First-principles data

According to vdW-DF2, SrSn2 (I41/amd) has a theoretical band gap of 0.00 eV.
According to SevenNet-l3i5 (machine-learned potential), SrZrF6 (Fm-3m) has a lowest optical phonon at the zone centre (negative if imaginary) of -30.06 cm⁻¹.
According to DFT-r2SCAN, Nb2Ru3Al (Cmmm) has a volume of 15.0 Å³/atom.
At the DFT-PBEsol level, BiTeSe (C2/m) (remark: without LO-TO splitting) shows a highest zone-center phonon frequency of 174 cm-1.
According to DFT-PBEsol, InAl2N3 (Imm2) (ε_biax = -0.5% in the (010) plane) has a volume of 11.8 Å³/atom.
At the GW (G0W0 from PBE) level, Rb2NaP (P63/mmc) shows a theoretical band gap of 0.77 eV.
At the vdW-DF3-opt2 level, B1 InN shows a volume of 12.8 Å³/atom. Measurements on InN (P63mc) find a volume of 15.39 Å³/atom (diffraction).
At the Stillinger-Weber (force field) level, CdZn4Se3Te2 (R3m) (remark: without LO-TO splitting) shows a highest zone-center phonon frequency of 320 cm-1.
At the DFT (LDA) level, YScIn2N4 (R-3m) shows a theoretical smallest direct gap of 1.981 eV.
According to DFT-r2SCAN, GaPSSe3 (P1) (on the lattice of GaAsSSe3) has a theoretical band gap of 2.09 eV.
At the SCAN+rVV10 level, Ga2Se5 (I4/m) shows a mean electron effective mass of 0.23 m_e.
According to DFT-HSE06, Au2AgZn (Cmmm) (remark: without LO-TO splitting) has a highest zone-center phonon frequency of 177 cm-1.
According to DFT-r2SCAN, AgLiCdO2 (C2/m) has a theoretical band gap of 0.30 eV.
At the PET-MAD-S 1.6 (machine-learned potential) level, ScIn3AlN5 (R3m) shows a volume of 14.3 Å³/atom.
At the PET-MAD-S 1.6+D3(BJ) (machine-learned potential) level, La2YF3At6 (Cm) shows a volume of 31.4 Å³/atom.
According to MACE-MPA-0 (machine-learned potential), YRhAu2 (I4/mmm) has a shear modulus (Hill average) of 47.66 GPa, a Young's modulus (Hill average) of 127.0 GPa, an elastic constant C11 of 173.0 GPa, an elastic constant C12 of 110.3 GPa, an elastic constant C13 of 100.3 GPa and an elastic constant C33 of 173.4 GPa.
According to DFT-HSE06, TiMoCu (P4/nmm) (-1.5% biaxial strain in the (100) plane) has a theoretical band gap of 0.00 eV.
At the DFT-HSE06 level, Zn3PBrI2 (Pm) shows a theoretical band gap of 2.96 eV.
According to HSE12s, MgZr2Cu (P4mm) has a theoretical band gap of 0.00 eV.
According to DFT-PBEsol, NbPt2 (Immm) (in the unit cell of NbCo2) (remark: without LO-TO splitting) has a highest zone-center phonon frequency of 315 cm-1.
According to TM, Hf4InPC2 (P-6m2) has a density of states within about 0.2 eV of the Fermi level of 0.382 states/eV per atom.
According to MS-B86bl, Ag3AlB8 (P6/mmm) has a volume of 10.0 Å³/atom.
At the r2SCAN+SOC level, CaMg6La (P-6m2) shows a theoretical band gap of 0.00 eV.
According to DFT-r2SCAN, TiW2C2 (Immm) has a density of states within about 0.2 eV of the Fermi level of 0.397 states/eV per atom.